First-principles data

Compound & Symmetry & System & Functional & Remark & Result & observed \\
\hline
AlAsGaP & No. 156 & +1% (0001) biaxial strain & PET-OMat-S (machine-learned potential) & - & strain energy per atom 2.273 meV per atom; mean in-plane normal stress in the tension-positive convention 1.611 GPa & - \\
CaMg$_{2}$Sb$_{2}$ & No. 164 & uniaxial [1$\bar{1}$00] strain of +2.4% & GLLB-SC & - & m$_{h}$* (harmonic average over directions) 0.260 m_0 & - \\
delafossite AgTaN2 & R-3m & +2% biaxial strain in the (0001) plane, other dimensions held & GGA-PBE & - & m$_{h}$* (harmonic average over directions) 0.332 m_0; strain energy per atom 13.46 meV per atom; mean in-plane normal stress in the tension-positive convention 7.755 GPa & - \\
ordered MoSe$_{1.5}$Te$_{0.5}$ & No. 156 & -2.4% (0001) biaxial strain & PBE+D3(BJ) & without LO-TO splitting & highest optical phonon frequency at Γ 349 cm^-1 & - \\
WTe$_{2}$ (tungsten telluride) & - & two-dimensional (2D) nanosheet & PBE0@PBE & - & calculated VBM–CBM gap 2.41 eV & - \\
anatase hafnium dioxide & - & P = 9 GPa & GW (G₀W₀@PBE) & - & calculated minimum direct band gap 6.676 eV & HfO2 (phase not stated) at ambient pressure: smallest direct gap = 5.9 eV \\
LaN$_{2}$OTa & No. 69 & uniaxial [010] strain of +1% & r²SCAN & - & distance from tantalum to the furthest atom in its first coordination sphere 2.081 Å; mean lateral strain ε$_{lat}$ -0.229 % & - \\
NbWTi2O8 & Imm2 & -1% uniaxial strain along [010] & GGA-PBE & - & calculated VBM–CBM gap 0.00 eV & - \\
NaNbO$_{3}$ (sodium niobium oxide) & No. 33 & -1.5% (001) biaxial strain & PBE0@PBE & - & calculated VBM–CBM gap 5.47 eV & unstrained NaNbO3 (Pbcm): band gap = 3.28 eV (approximate) \\
AsCd$_{2}$P$_{3}$Sn$_{2}$ & No. 8 & - & r²SCAN & - & ΔE vs. C2 order 30.07 meV per atom & - \\
Co$_{7}$Ge$_{2}$Si$_{2}$ & No. 156 & - & DFT-LDA & - & mean atomic volume 11.1 Å^3/atom & - \\
Cs3Cl2Br & Immm & - & GGA-PBE & - & calculated VBM–CBM gap 4.45 eV & - \\
Fe$_{2}$NiPt & No. 25 & - & DFT-LDA & doubtful: it includes the strain energy of another functional's geometry & formation enthalpy -0.10 eV atom⁻¹ & - \\
ordered In$_{1.5}$Ga$_{0.5}$O$_{3}$ & No. 148 & - & SevenNet-l3i5 (machine-learned potential) & - & mean atomic volume 12.4 Å^3/atom & - \\
ordered WSe$_{1.25}$Te$_{0.75}$ & No. 156 & -2.25% [1$\bar{1}$00] uniaxial strain, lateral dimensions fixed & PBE+D3(BJ) & - & strain energy per atom 6.516 meV per atom; uniaxial stress (+ tensile, − compressive) -4.374 GPa & - \\
B2 PtZr & - & - & r2SCAN+rVV10 & - & mean atomic volume 18.5 Å^3/atom & volume = 18.13 Å³/atom (diffraction) \\
HfNbO4 & Pmmn & - & GGA-PBE & - & lowest q = 0 optical phonon frequency ν$_{opt}$ (minus sign if imaginary) -314.8 cm^-1 & - \\
Cu$_{2}$LiRbTe$_{2}$ & No. 164 & - & GGA-PBEsol & - & m$_{h}$* (harmonic average over directions) 0.236 m_0 & - \\
ordered ZnS$_{0.5}$Se$_{0.5}$ & No. 156 & -2.4% (0001) biaxial strain & DFT-LDA & - & mean atomic volume 19.6 Å^3/atom & - \\
tetragonal K2SnCl6 & P4/mnc & +1.5% uniaxial strain along [001] & r²SCAN & - & mean lateral strain ε$_{lat}$ -0.506 % & - \\
AgCoCu$_{4}$ & No. 6 & - & GGA-PBE & - & mean atomic volume 12.8 Å^3/atom & - \\
wurtzite indium(III) nitride & - & -1.5% (10$\bar{1}$0) biaxial strain & GGA-PBEsol & - & mean atomic volume 15.3 Å^3/atom & unstrained InN (P63mc): volume = 15.39 Å³/atom (diffraction) \\
Hf$_{3}$S$_{2}$Se$_{8}$Ta$_{2}$ & No. 8 & -1% (010) biaxial strain & PBE+D3(BJ) & - & mean atomic volume 21.9 Å^3/atom & - \\
AuC$_{2}$ScZn & No. 115 & - & GGA-PBE & - & mean atomic volume 15.3 Å^3/atom & - \\
MnCuCd2 & P4/mmm & +2.4% biaxial strain in the (001) plane & GGA-PBEsol & - & D(E) averaged from about 0.2 eV below to about 0.2 eV above E$_{F}$ 0.641 states/eV per atom; DOS spin polarization near E$_{F}$ -49.60 %; maximum site-projected spin moment 3.398 μ_B; mean in-plane normal stress in the tension-positive convention 0.765 GPa & - \\
O$_{6}$ReW & No. 123 & +1.5% (001) biaxial strain & SevenNet-0 (machine-learned potential) & - & mean atomic volume 14.4 Å^3/atom & - \\
ordered Sc$_{0.75}$In$_{0.25}$N & No. 12 & -3% (001) biaxial strain & GGA-PBE & - & distance from nitrogen to the furthest atom in its first coordination sphere 2.392 Å; perpendicular strain ε$_{⊥}$ along the (001) normal 2.068 % & - \\
AlInN$_{7}$Sc$_{5}$ & No. 8 & - & r²SCAN & - & m$_{h}$* (harmonic average over directions) 0.619 m_0 & - \\
Ba$_{2}$BrCuO$_{2}$ & No. 166 & - & MACE-MPA-0 (machine-learned potential) & - & mean atomic volume 27.2 Å^3/atom & volume = 25.94 Å³/atom (diffraction) \\
ordered PtGe$_{0.5}$Si$_{0.5}$ & No. 51 & +1% (001) biaxial strain & r²SCAN & - & mean atomic volume 15.5 Å^3/atom & - \\
PbPt$_{5}$Sb & No. 123 & - & PET-MAD-S 1.6 (machine-learned potential) & - & formation enthalpy -0.12 eV atom⁻¹ & - \\
Al$_{2}$As$_{3}$GaInP & No. 6 & - & MS2 & - & mean atomic volume 23.5 Å^3/atom & - \\